Computed values

Nb6MoRu (I4/mmm) | PET-OMAD-S (machine-learned potential) (remark: without LO-TO splitting) | top zone-centre optical mode: 229 cm⁻¹
CdSn2O2Cl2 (C2/m) | r2SCAN+rVV10 | directional harmonic mean hole mass ⟨1/mh*⟩⁻¹: 1.178 m_e
Ru2Ni6Si3Ge (Pm), +0.5% biaxial strain in the (100) plane | PET-MAD-S 1.6 (machine-learned potential) | ΔE vs. the undeformed cell: 0.362 meV per atom | mean in-plane stress σ∥ (positive = tensile): 0.984 GPa
MnFe2SiGe (Pm) | DFT-r2SCAN | magnetization M: 1.47 μ_B/atom
Cu4ZnHgSn2Se6Te2 (Cm), under uniaxial strain of +1.5% in the [010] direction | DFT-HSE06 | theoretical electronic band gap: 0.42 eV
Hf2IrRhFe2Ga2 (P-4m2) | DFT-r2SCAN | volume: 14.4 Å³/atom
Au6InGe (I4/mmm) | BEEF-vdW | density of states within about 0.2 eV of the Fermi energy: 0.332 states/eV per atom
KCd2Hg2P3 (R-3m) | PET-MAD-S 1.6 (machine-learned potential) | ΔEf: -0.18 eV/atom
TiIrRhIn (I-4m2) | DFT (LDA) | density of states within about 0.2 eV of the Fermi energy: 0.308 states/eV per atom | avg. Fermi velocity vF: 6.074 10⁵ m/s
monoclinic Cu2GeS3 | DFT-HSE06 | cell parameter a: 6.459 Å | cell length b: 11.33 Å | unit-cell edge length c: 6.439 Å | ρ_calc: 4.399 g/cm3 | mean nearest-neighbour distance: 2.245 Å | β (conventional cell): 108.6 ° [lab value: a = 6.449, b = 11.319, c = 6.428 Å (on the paper's own axes), density 4.36 g/cm³]
ZnSbAs (P3m1), -4.5% biaxial strain in the (0001) plane, other dimensions held | DFT-PBEsol | density of states within about 0.2 eV of the Fermi energy: 0.341 states/eV per atom | avg. Fermi velocity vF: 10.31 10⁵ m/s | ΔE vs. the undeformed cell: 48.75 meV per atom | mean in-plane stress σ∥ (positive = tensile): -8.907 GPa
C10H10Cl6IN2P (C2/m) | HSE06+D3(BJ) (remark: without LO-TO splitting) | top zone-centre optical mode: 3241 cm⁻¹